WOBr3 (C2/m), -2% uniaxial strain along [100] / rVV10 / lowest optical phonon at the zone centre (negative if imaginary): 36.77 cm⁻¹
ordered Na0.5Cs0.5SrCl3 (No. 146), on the lattice of NaSr2TlCl6 / r2SCAN / lowest optical phonon at the zone centre (negative if imaginary): 35.76 cm⁻¹ / mean electronic relative permittivity: 2.496 / long-wavelength refractive index (mean over directions): 1.580 / birefringence (extraordinary less ordinary index): -0.007
Mg2InSbN4 (No. 31) / r2SCAN+D3(BJ) / mean electronic relative permittivity: 5.464 / long-wavelength refractive index (mean over directions): 2.337
ordered Cd0.5Zn0.5S (No. 160) / HSE06 / calculated smallest direct gap: 2.446 eV
bismuth thiobromide (No. 11), +0.8% biaxial strain in the (100) plane / rVV10 / lowest optical phonon at the zone centre (negative if imaginary): 37.80 cm⁻¹
tungsten digermanide (No. 139), +1.5% uniaxial strain along [100] / PBEsol / volume: 15.0 Å³/atom
antifluorite dilithium telluride / DSH / calculated band gap: 3.87 eV
ordered PtPdTe3Se0.5S0.5 (No. 8) / rVV10 / volume: 24.6 Å³/atom
MgInGaTe2S2 (No. 1) / PBEsol / mean electron mass: 0.17 m_e
TiSTe (No. 166) / r2SCAN+D3(BJ) / energy of formation: -1.22 eV/atom
ordered Zn1.5Hg0.5WO4 (No. 1), +1.2% uniaxial strain along [001] / PBEsol / static permittivity: 20.3
ZrRuNiIn (No. 216) / BEEF-vdW / density of states within about 0.2 eV of the Fermi level: 0.771 states/eV per atom / mean Fermi velocity: 3.473 10⁵ m/s
ordered Si0.5Ge0.5 (No. 164), -1.5% biaxial strain in the (0001) plane / TPSS / energy relative to the unstrained cell: 13.10 meV/atom / mean in-plane stress, positive in tension: -3.348 GPa
GeSb2S2Te2 (No. 160), +1.2% shear strain between [11-20] and [0001] / rVV10 / lowest optical phonon at the zone centre (negative if imaginary): 25.62 cm⁻¹
NaLiV2S4 (P-3m1) / PET-OMAD-S (machine-learned potential) / volume: 14.9 Å³/atom
magnesium carbodiimide (No. 194), +2.25% shear strain between [1-100] and [11-20] / PBEsol / lowest optical phonon at the zone centre (negative if imaginary): 30.00 cm⁻¹ / mean lattice thermal conductivity at 300 K: 18.53 W/(m K) / lattice thermal conductivity across the c axis at 300 K: 19.25 W/(m K) / mean lattice thermal conductivity at 300 K with a single isotope of each element: 18.99 W/(m K)
InGa6P7 (Imm2), +2.4% biaxial strain in the (001) plane, other dimensions held / PBEsol / mean distance to the nearest neighbour: 2.403 Å / shortest distance from Ga to its first shell of neighbours: 2.384 Å / longest distance from Ga to its first shell of neighbours: 2.412 Å
Hg2Cd3S4Se (R3m), +3% biaxial strain in the (0001) plane / HISS / volume: 26.7 Å³/atom
VIr2Zn (No. 123), at 4 GPa / HSE06 (remark: without LO-TO splitting) / top optical phonon: 311 cm-1
SnZnTe2 (R3m), at 1 GPa / LDA / calculated band gap: 0.00 eV
NiAs-type BaO (P63/mmc), -2.4% uniaxial strain along [1-100] / SG4 / lowest optical phonon at the zone centre (negative if imaginary): 81.30 cm⁻¹ / mean electronic relative permittivity: 4.703 / long-wavelength refractive index (mean over directions): 2.169; vs lab value: unstrained BaO (Fm-3m): electronic permittivity 4 (square of refractive index); unstrained BaO (cubic, Fm-3m): refractive index 1.9841 (single crystal, at 589 nm, 298 K)
Al5P2As2Sb (R3m), at 1.5 GPa / LDA (remark: doubtful: the gap is so narrow that the bands may be crossed or inverted) / calculated band gap: 0.11 eV
Pt4AgTiCu4 (Pmmm), at 20 GPa / PET-OMat-S (machine-learned potential) / volume: 13.1 Å³/atom
GeSi3 (P-4m2), at 1 GPa / PET-MAD-S 1.6 (machine-learned potential) / volume: 20.5 Å³/atom
MgTl2SiTe4 (I-42m) / r2SCAN / hole mass (harmonic mean over directions): 0.546 m_e
monochlorogermane (No. 36), at 4.5 GPa / r2SCAN+D3(BJ) / calculated band gap: 5.00 eV
HfCu3Se4 (No. 215) / AM05 / volume: 22.5 Å³/atom
BeO (P42/mnm) / PET-OMat-S+D3(BJ) (machine-learned potential) / volume: 7.2 Å³/atom; vs lab value: volume 6.97 Å³/atom (diffraction)
Ca6HfO8 (Fm-3m) / TASK / calculated band gap: 5.81 eV
CaZnPH (No. 166) / PET-MAD-S 1.6 (machine-learned potential) / bulk modulus: 60 GPa
ordered GeS0.5Se1.5 (No. 8), -2.4% biaxial strain in the (001) plane / GW (G₀W₀@r2SCAN) / calculated band gap: 2.57 eV
Cd2Hg4STe5 (No. 156) / PET-OMAD-S (machine-learned potential) / energy of formation: -0.21 eV/atom